DFT results

When Rh substituting for V in VPd3 [Pm-3m] (1 in 8) is calculated with optB88-vdW (remark: doubtful), the net spin magnetic moment per cell is 8.689 μ_B.
We ran r²SCAN on neutral interstitial H in Hf6PtAl2 [No. 189] (27-site supercell) and found that its mean density of states in a window of roughly ±0.4 eV centred on EF is 0.683 states/eV per atom.
We ran r²SCAN on a (010)-oriented surface of Cu2CdSiSe3Te [No. 8] (12.3 Å thick film) and found that its EA is 4.1 eV.
When Pb incorporated on the Sb sublattice (4-fold site) in Ba2Cu4GeSb3 [No. 21] (on 1 of 9 sublattice sites) is calculated with HSE, the mean density of states in a window of roughly ±0.4 eV centred on EF is 0.294 states/eV per atom.
When a (100)-oriented surface of FeCo4Ge [No. 12] (14.9 Å thick film) is calculated with PBEsol+DMFT, the long-time d-shell moment in the paramagnet (maximum over sites) is 1.726 μ_B, the largest instantaneous d-shell moment m_inst is 2.309 μ_B and the quasiparticle mass enhancement is 2.465.
We ran r²SCAN on a neutral Te vacancy (site 1 of 6) in Sc2Te3 [P-1] (40-atom cell) (remark: doubtful: the moment doesn't fit the electron count, so bands are partly filled on this k-mesh) and found that its computed largest eigenvalue gap in the neighborhood of the Fermi level is 0.342 eV and its computed energy gap between occupied and unoccupied states is 0.000 eV.
When a (0001)-oriented surface of Pt3In [No. 194] (11.5 Å thick film) is calculated with WC, the E_vac − EF is 5.2 eV.
In experiments on NiTa2O6 (P42/mnm), a = 4.722, c = 9.15 Å (tri-rutile, powder, diffraction). When NiTa2O6 [P42/mnm] is calculated with HSE, the lattice parameter along the a axis is 4.730 Å, the c is 9.101 Å, the density ρ is 8.426 g cm⁻³, the nearest-neighbor distance averaged over all atoms is 1.984 Å and the shortest interatomic distance is 1.966 Å.
When the (001) surface of Zn2ZrGe2 [Cmcm] (7.6 Å film) is calculated with r²SCAN, the nearest-neighbor distance averaged over all atoms is 2.602 Å, the slab thickness d between the centres of the outermost atoms is 6.238 Å and the shortest interatomic distance is 2.492 Å.
We ran HSE on a (100)-oriented surface of TaNiP [No. 62] (12.1 Å thick film) and found that its E_vac − EF is 5.0 eV.
We ran HSE on Mo incorporated on the Al sublattice (6-fold site) in δ-Al3Ni2 [No. 164] (on 1 of 18 sublattice sites) (remark: doubtful) and found that its substitution energy is 3.4 eV.
We ran r²SCAN on a neutral In-on-Si antisite (site 2 of 3) in La2Pd3InSi4 [P-4m2] (30-atom cell, from the pure elements) and found that its defect formation enthalpy ΔHf is 0.6 eV.